Calculated properties

Within DFT (r2SCAN), ordered LuW$_{0.5}$Mo$_{0.5}$ (space group P4mm, No. 99) is found to have a density of states within about 0.2 eV of the Fermi level of 0.701 states/eV per atom and a mean Fermi velocity of 3.768 10⁵ m/s.

Ga$_4$Co$_3$Pt (space group R3, No. 146) (same cell size and shape as PtPd$_3$Ga$_4$) was studied in DFT (PBEsol), where its density of states within about 0.2 eV of the Fermi level equals 0.853 states/eV per atom, its spin polarisation near the Fermi level equals -45.54 % and its largest spin moment on one atom equals 0.941 μB.

InCu$_2$AgCo$_2$ (space group P3m1, No. 156) was studied in DFT (r2SCAN), where its density of states within about 0.2 eV of the Fermi level equals 0.819 states/eV per atom, its spin polarisation near the Fermi level equals -60.40 % and its largest spin moment on one atom equals 1.546 μB.

Within hybrid DFT (HSE06), AlZn$_4$Hf$_5$ (space group P4/mmm, No. 123) is found to have a density of states within about 0.2 eV of the Fermi level of 0.329 states/eV per atom, a shear modulus (Hill average) of 42.88 GPa, a Young's modulus (Hill average) of 114.7 GPa, an elastic constant C11 of 142.1 GPa, an elastic constant C12 of 102.3 GPa and an elastic constant C13 of 109.9 GPa.

TaZrAl$_2$N$_4$ (space group P2/m, No. 10) was studied in DFT (PBEsol), where its density of states within about 0.2 eV of the Fermi level equals 0.251 states/eV per atom.

Au$_5$Mo$_3$ (space group Cmmm, No. 65) (at 6 GPa) was studied in DFT (LDA), where its density of states within about 0.2 eV of the Fermi level equals 1.132 states/eV per atom.

WTiCSi (space group R3m, No. 160) (biaxially strained by +1.2% in the (0001) plane) was studied in DFT (r2SCAN), where its density of states within about 0.2 eV of the Fermi level equals 0.651 states/eV per atom, its mean Fermi velocity equals 3.719 10⁵ m/s, its energy relative to the unstrained cell equals 2.030 meV/atom and its mean in-plane stress, positive in tension equals 2.364 GPa.

Ni$_2$CoMoSi$_5$ (space group Imm2, No. 44) (biaxially strained by -1% in the (100) plane) was studied in DFT (r2SCAN), where its density of states within about 0.2 eV of the Fermi level equals 0.489 states/eV per atom, its energy relative to the unstrained cell equals 3.092 meV/atom and its mean in-plane stress, positive in tension equals -3.601 GPa.

Within DFT (PBEsol), Zr2NiGeSi (space group C2/m) (+1.2% biaxial strain in the (001) plane) is found to have a density of states within about 0.2 eV of the Fermi level of 0.568 states/eV per atom, an energy relative to the unstrained cell of 3.878 meV/atom and a mean in-plane stress, positive in tension of 3.199 GPa.

Heusler Co$_2$MnSi was studied in hybrid DFT (HSE06), where its density of states within about 0.2 eV of the Fermi level equals 0.205 states/eV per atom, its spin polarisation near the Fermi level equals 68.59 % and its largest spin moment on one atom equals 3.435 μB. Measurements on Co2MnSi (Fm-3m) find an ordered moment of 3.6 μB (L21, for Mn).

Within MS-B86bl, Cu$_2$ScGeP (space group I4mm, No. 107) (same cell size and shape as YCu$_2$GeP) is found to have a density of states within about 0.2 eV of the Fermi level of 0.492 states/eV per atom.

CuCsAs (space group C2/m, No. 12) (biaxially strained by -1% in the (100) plane) was studied in hybrid DFT (HSE06), where its density of states within about 0.2 eV of the Fermi level equals 0.277 states/eV per atom.

Within WC, Mg3Y3PtCoAl (space group P-6) (remark: doubtful) is found to have a density of states within about 0.2 eV of the Fermi level of 0.932 states/eV per atom.

Ni$_2$Ag$_3$Mo$_5$ (space group Cm, No. 8) (at 10 GPa) was studied in DFT (PBEsol), where its density of states within about 0.2 eV of the Fermi level equals 0.714 states/eV per atom.

Nb$_3$B$_2$ (space group P4/mbm, No. 127) (biaxially strained by +1.2% in the (001) plane) was studied in DFT (r2SCAN), where its density of states within about 0.2 eV of the Fermi level equals 0.253 states/eV per atom, its energy relative to the unstrained cell equals 5.828 meV/atom and its mean in-plane stress, positive in tension equals 6.322 GPa.

Within DFT (LDA), Ni$_4$Mn (space group I4/m, No. 87) is found to have a density of states within about 0.2 eV of the Fermi level of 1.689 states/eV per atom, a spin polarisation near the Fermi level of 25.06 % and a largest spin moment on one atom of 1.411 μB. As measured, Ni0.8Mn0.2 (alloy) has an ordered moment of 0.98 μB (for Mn, 96 K, in 20 kOe field, neutron diffuse scattering).

Within mBEEF, InBPSb (space group P-4m2) (remark: doubtful) is found to have a density of states within about 0.2 eV of the Fermi level of 0.271 states/eV per atom.

Within PBEsol+SOC, CsCl-type MoTa (same cell size and shape as MoW) is found to have a density of states within about 0.2 eV of the Fermi level of 0.504 states/eV per atom.

Within revTPSS, Co4In3Sn2Sb (space group P3m1) is found to have a density of states within about 0.2 eV of the Fermi level of 0.836 states/eV per atom.

Within hybrid DFT (HSE06), Bi$_2$ScLi$_3$ (space group P$\bar{3}$m1, No. 164) is found to have a density of states within about 0.2 eV of the Fermi level of 0.090 states/eV per atom.

Within TM, TlZr$_2$N MAX phase is found to have a density of states within about 0.2 eV of the Fermi level of 0.448 states/eV per atom.

Within hybrid DFT (HSE06), Al$_4$Nb$_2$Sc (space group I4/mmm, No. 139) (same cell size and shape as LuNb$_2$Al$_4$) is found to have a density of states within about 0.2 eV of the Fermi level of 0.299 states/eV per atom.

Mo$_2$PtSe$_2$Te$_4$ (space group P$\bar{6}$m2, No. 187) (biaxially strained by +2% in the (0001) plane) was studied in DFT (r2SCAN), where its density of states within about 0.2 eV of the Fermi level equals 0.348 states/eV per atom.

Within HISS, IrO2 (space group P42/mnm) is found to have a density of states within about 0.2 eV of the Fermi level of 0.360 states/eV per atom.

Pt$_3$YB$_2$ (space group P6/mmm, No. 191) was studied in hybrid DFT (HSE06), where its density of states within about 0.2 eV of the Fermi level equals 0.413 states/eV per atom.

Ag6AlGa3 (space group Cm) was studied in DFT (LDA) (remark: doubtful), where its density of states within about 0.2 eV of the Fermi level equals 0.326 states/eV per atom.

Within v2-sregTM, Co$_5$W (space group Cmmm, No. 65) (biaxially strained by +2.4% in the (001) plane) is found to have a density of states within about 0.2 eV of the Fermi level of 0.978 states/eV per atom, a spin polarisation near the Fermi level of -49.48 % and a largest spin moment on one atom of 1.460 μB.

CoRhV$_2$ (space group P4/mmm, No. 123) was studied in HISS, where its density of states within about 0.2 eV of the Fermi level equals 0.778 states/eV per atom and its mean Fermi velocity equals 4.739 10⁵ m/s.

AlHf$_2$Si$_2$ (space group Immm, No. 71) was studied in DFT (PBEsol), where its density of states within about 0.2 eV of the Fermi level equals 0.403 states/eV per atom.

GaMn$_3$ (space group P6$_3$/mmc, No. 194) (at 2 GPa) was studied in DFT (PBEsol) (remark: not the ground state), where its density of states within about 0.2 eV of the Fermi level equals 1.496 states/eV per atom, its spin polarisation near the Fermi level equals 61.45 %, its largest spin moment on one atom equals 1.023 μB, its magnetocrystalline anisotropy (positive for an easy axis) equals -0.158 meV/atom, its magnetocrystalline anisotropy per volume (positive for an easy axis) equals -2.250 MJ/m³ and its orbital moment of the most magnetic element equals 0.002 μB. Experimentally, GaMn3 (D0_22, I4/mmm) at ambient pressure has a magnetic anisotropy constant of 1 MJ/m³ (298 K). Experimentally, GaMn3 (I4/mmm) at ambient pressure has an ordered moment of 3 μB (powder, for Mn, neutron diffraction).

Within DFT (PBEsol), TiFe4In (space group F-43m) (+2.4% biaxial strain in the (111) plane, other dimensions held) (remark: doubtful) is found to have a density of states within about 0.2 eV of the Fermi level of 0.691 states/eV per atom, a spin polarisation near the Fermi level of 9.32 %, a largest spin moment on one atom of 1.838 μB, a magnetocrystalline anisotropy (positive for an easy axis) of 0.001 meV/atom, a magnetocrystalline anisotropy per volume (positive for an easy axis) of 0.013 MJ/m³ and an orbital moment of the most magnetic element of 0.047 μB.

Pd$_2$IrLa$_3$Mg$_3$ (space group P$\bar{6}$2m, No. 189) was studied in hybrid DFT (HSE06), where its density of states within about 0.2 eV of the Fermi level equals 0.549 states/eV per atom.